Simulation summary

Zn₅MgS₃Se₃ (space group P3m1)
functional: TPSS
calculated bandgap energy: 1.8 eV

MoSe₂, nanosheet, using the MoS₂ cell parameters
functional: PBEsol
calculated bandgap energy: 1.4 eV

Ga₂Tl₂SSe₃ (space group P3m1)
functional: HSE06@PBE
remark: doubtful: the step to a band edge, which was taken from another method's bands, may not hold here
calculated bandgap energy: 0.2 eV

TiZrBa₂O₆ (space group Amm2), biaxially strained by -1.5% in the (001) plane
functional: PBE
calculated bandgap energy: 2.8 eV
experiment: unstrained TiZrBa2O6 (alloy, Pm-3m): band gap 3.3 eV (diffuse reflectance)

Ni6MoSi6 (space group P6/mmm), +2.4% biaxial strain in the (0001) plane, other dimensions held
functional: LDA
calculated bandgap energy: 0.0 eV

Cr₂BiAgO₈ (space group I4̄), under +5.4% shear between [100] and [001]
functional: HSE06
calculated bandgap energy: 2.4 eV

LiInPI (space group R3m), at 0.5 GPa
functional: HSE06@PBE
calculated bandgap energy: 1.2 eV

ordered AlAs₀.₅Sb₀.₅ (space group R3m), uniaxial strain ∥ [112̄0]: +1%
functional: PBEsol
calculated bandgap energy: 0.3 eV

SnRbCsI₆ (space group F4̄3m), uniaxial strain ∥ [111]: +2.25%
functional: HSE06
calculated bandgap energy: 0.7 eV

TiTaWN3 (space group Pm), at 4.5 GPa
functional: r2SCAN
calculated bandgap energy: 0.0 eV

V₃In₃N₈ (space group Pm)
functional: r2SCAN
calculated bandgap energy: 1.5 eV

HfSn2SSe5, sheet, -1.5% biaxial strain in its plane
functional: LDA
calculated bandgap energy: 0.2 eV

AlSc₂N₃ (space group I4/mmm)
functional: SCAN
calculated bandgap energy: 0.7 eV

CaPbF4 (space group R-3m)
functional: HSE06@PBE
calculated bandgap energy: 5.8 eV

ordered WS₁.₂₅Se₀.₇₅ (space group Pm), ordered Pm structure with 25% unlike-atom pairs
functional: GFN1-xTB (tight binding)
calculated bandgap energy: 1.5 eV

Zr₂HfCN₂ (space group I4mm), biaxially strained by +1.6% in the (001) plane
functional: PBEsol
calculated bandgap energy: 0.0 eV

SiO₂ (space group P1), biaxially strained by -1.2% in the (001) plane
functional: PBE0@PBE
calculated bandgap energy: 8.3 eV
experiment: unstrained SiO2 (amorphous): band gap 8.9 eV (approximate)

VGe₃ (space group Pm3̄n), uniaxial strain ∥ [111]: +0.8%
functional: PBEsol
calculated bandgap energy: 0.0 eV

ordered W₀.₅Mo₀.₅Zn₆ (space group R3̄m), biaxially strained by -4.5% in the (0001) plane
functional: PW91
calculated bandgap energy: 0.0 eV

cubic CsSnBr3 (space group Pm-3m)
functional: HSE06@PBE
calculated bandgap energy: 0.9 eV

cubic perovskite PbCsCl₃, +1.6% biaxial strain in (001), no Poisson relaxation
functional: HSE06@PBE
calculated bandgap energy: 2.9 eV

Cd₄Sb₆ICl (space group C2)
functional: HSE06
calculated bandgap energy: 1.5 eV

SnCaCl₄ (space group P4/nmm), using the CaGeCl₄ cell parameters
functional: HSE06
calculated bandgap energy: 3.5 eV

InAl2N3 (space group P63mc)
functional: HSE06
calculated bandgap energy: 2.5 eV

GaAlAs2 (space group P3m1)
functional: MS2
calculated bandgap energy: 1.2 eV

AgTaO3 (space group Pm-3m), -1% biaxial strain in the (001) plane
functional: HSE06@PBE
calculated bandgap energy: 3.4 eV

3R-WS2 (space group R3m)
functional: GFN1-xTB (tight binding)
calculated bandgap energy: 1.8 eV
experiment: optical gap 2.07 eV (3R)

Cd₃SeTe₂ (space group Imm2), biaxially strained by -0.75% in the (010) plane
functional: HSE06@PBE
calculated bandgap energy: 1.2 eV

rock-salt MgSe (space group Fm-3m)
functional: HSE06
calculated bandgap energy: 2.7 eV
experiment: MgSe (zincblende, F-43m): band gap 4.0 eV

GeSiO4 (space group P-6m2), at 8 GPa
functional: PBE0
calculated bandgap energy: 7.5 eV

Sn2BiNbO6 (space group Pmm2), on the lattice of Pb2BiNbO6
functional: rVV10
calculated bandgap energy: 1.5 eV

InF₃ (space group P3̄m1), using the LuF₃ cell parameters
functional: HSE06
calculated bandgap energy: 5.3 eV
experiment: unstrained InF3 (R-3c): band gap 8.2 eV